Computed values

| Formula | Space group | System | Theory | Remark | Result | measured |
|---|---|---|---|---|---|---|
| VTeCl | C2/m | - | r2SCAN+D3(BJ) | without LO-TO splitting | top zone-centre optical mode 346 cm-1 | - |
| LaCuAl2Ga | I4mm | -3% biaxial strain in the (001) plane | r2SCAN+SOC | - | mean atomic volume 18.7 Å³ per atom | - |
| BaPbO3 | C2/m | - | MACE-MPA-0+D3(BJ) (machine-learned potential) | - | mean atomic volume 17.9 Å³ per atom | volume 15.47 Å³/atom (diffraction) |
| Mn2CuGe | P4/mmm | - | DFT (LDA) | - | net spin moment 1.16 Bohr magnetons per atom | - |
| TiSn | P63/mmc | - | DFT-PBEsol | - | density of electronic states g(E) within roughly 0.2 eV on either side of the Fermi level 0.731 states/eV per atom; average Fermi velocity 2.716 10⁵ m/s | - |
| Cu4SSeTe2 | P3m1 | - | MACE-MPA-0 (machine-learned potential) | - | Hill-averaged shear modulus G_H 11.90 GPa; aggregate Young's modulus Y (VRH) 33.31 GPa; elastic stiffness constant C11 66.33 GPa; elastic stiffness constant C12 47.57 GPa; elastic stiffness constant C13 47.10 GPa; elastic stiffness constant C33 83.91 GPa | - |
| Ca2VAsO7 | Cm | - | DFT-r2SCAN | - | cell parameter a 7.160 Å; unit-cell edge length b 9.283 Å; c-axis lattice parameter 4.926 Å; crystallographic density D_x 3.297 g/cm3; average nearest-neighbour interatomic distance 1.802 Å; lattice angle β of the conventional cell 102.0 degrees | - |
| Ga3InN4 | R3m | - | r2SCAN+D3(BJ)-ATM | doubtful | mean high-frequency relative permittivity 6.250; directionally averaged long-wavelength refractive index 2.500 | - |